Formula, Symmetry, Case, Functional, Calculated bandgap energy [eV], expt.
antiperovskite Sr3NSb, Pm-3m, +0.8% biaxial strain in the (111) plane, PBEsol, 0.2, "unstrained Sr3NSb (Pm-3m): band gap 1.15 eV (powder, diffuse reflectance)"